Calculated properties

Within TPSS, TiIrSi₂ (space group Pmc2₁) is found to have a mean atomic volume of 14.0 A^3/atom.
Within LDA, α-Cs3Sb2Cl9 (space group P321) is found to have a mean atomic volume of 29.8 A^3/atom. Experiment gives Cs3Sb2Cl9 (P321) a volume of 33.68 Å³/atom (diffraction).